| Compound | Symmetry | Case | Functional | Remark | Result | experiment |
|---|---|---|---|---|---|---|
| ordered Sr0.8Ba0.2S | #139 | using the Sr4PbS5 cell parameters | r2SCAN | - | min. optical phonon freq. at Γ (imag. as negative) 47.20 1/cm; direction-averaged optical dielectric constant 4.397; directionally averaged long-wavelength refractive index 2.097; ne − no -0.004 | - |
| rock-salt CaO | Fm-3m | +3% uniaxial strain along [110], other dimensions held | r2SCAN | without LO-TO splitting | highest Γ-point phonon frequency 295 1/cm | unstrained CaO (Fm-3m): highest zone-centre phonon = 295 cm⁻¹ (infrared dielectric response) |
| SrCuSbF | #129 | - | HSE06 | - | bulk modulus B0 55 GPa | - |
| Rb3CrO3F3 | #146 | using the Rb3MoO3F3 cell parameters | TASK | - | calculated band gap 3.2 eV | - |
| SrNiLiGa | #160 | - | HSE06 | without LO-TO splitting | highest Γ-point phonon frequency 404 1/cm | - |
| BeCdO2 | #31 | - | RPA@r²SCAN | - | heat of formation -2.0 eV atom⁻¹ | - |
| ordered SrHg2Al0.5In0.5Si | #5 | - | LDA | doubtful: it includes the strain energy of another functional's geometry | heat of formation -0.4 eV atom⁻¹ | - |
| Sc2PdCu2 | #139 | - | AM05 | - | density of states within about 0.2 eV of the Fermi energy 0.451 states/eV per atom | - |
| Mg2ZnO3 | #187 | (0001) biaxial strain, ε = +2% | M06 | - | calculated minimum direct band gap 4.917 eV | - |
| zinc-blende MgSe | #216 | (110) biaxial strain, ε = +3% | DD-r²SCANH | - | calculated minimum direct band gap 4.055 eV | unstrained MgSe (zincblende, F-43m): band gap = 4.0 eV |
| SrGe4O9 | #5 | - | PBEsol | doubtful | orientationally averaged effective hole mass (harmonic average) 3.543 m0 | - |
| NbWMo2 | #123 | - | r2SCAN | - | lattice constant a 4.509 angstrom; c-axis lattice parameter 3.186 angstrom; calculated density 12.02 g cm⁻³; average nearest-neighbor distance 2.760 angstrom | - |
| NaTlSSe | #24 | - | HISS+SOC | - | calculated minimum direct band gap 2.059 eV | - |
| PdAu4Sn | C2/m | +1.5% biaxial strain in the (010) plane | HSE06 | - | cell volume per atom 18 Å3/atom | - |
| Li2PbGeS4 | #121 | - | OFR2 | - | cell volume per atom 20 Å3/atom | - |
| In2Al2SbAs3 | P-4m2 | -0.75% uniaxial strain along [001] | PBEsol | - | calculated band gap 0.3 eV | - |
| Li2ScO2F | #164 | - | r2SCAN | - | calculated minimum direct band gap 5.338 eV | - |
| SrTiO3 | #11 | - | r2SCAN | - | average nearest-neighbor distance at the 5-coordinate Sr site 2.497 angstrom | - |
| ordered Ga0.5Al0.5N | #156 | - | r²SCAN0 | - | calculated minimum direct band gap 5.249 eV | - |
| VFe2Ni | #166 | - | r2SCAN | doubtful | magnetization M 1.4 Bohr magnetons per atom | - |
| CsRb3AuI2Cl | #6 | - | DSH | - | calculated band gap 4.9 eV | - |
| YPt3P | #99 | (001) biaxial strain, ε = -3% | r2SCAN | - | calculated band gap 0.0 eV | - |
| Cd5SnS5Te | #156 | using the Pb5SnS5Te cell parameters | PBEsol | without LO-TO splitting | highest Γ-point phonon frequency 269 1/cm | - |
| ordered Mg0.2Cd0.8Se | #82 | - | HSE06 | without LO-TO splitting | highest Γ-point phonon frequency 272 1/cm | - |
| MgSn2Te3 | #164 | - | PBEsol | - | heat of formation -0.4 eV atom⁻¹ | - |
| BaBiO2I | #107 | applied [100]–[001] shear of +2.25% | r2SCAN | - | calculated band gap 2.4 eV | - |
| ZnGa2STe3 | #1 | - | MS-B86bl | - | orientationally averaged effective hole mass (harmonic average) 0.301 m0 | - |
| MgHf2C | #160 | - | PET-MAD-S 1.6 (machine-learned potential) | - | bulk modulus B0 84 GPa | - |
| PtCuZn4 | #12 | - | r2SCAN | - | λ 0.451; electronic mean free path ℓ at room temperature 10.66 nm | - |
| Ti3Sn | Pm-3n | - | mBEEF | - | cell volume per atom 18 Å3/atom | - |
| A15 Ta3Au | Pm-3n | - | r2SCAN | - | calculated density 17.37 g cm⁻³; average nearest-neighbor distance 2.682 angstrom; lattice constant a 5.210 angstrom; average nearest-neighbor distance at the 12-coordinate Au site 2.913 angstrom | a = 5.22 Å (diffraction) |
| cubic pyrochlore Ca2Ta2O7 | - | external pressure of 5 GPa | HSE06 | - | calculated minimum direct band gap 3.805 eV | - |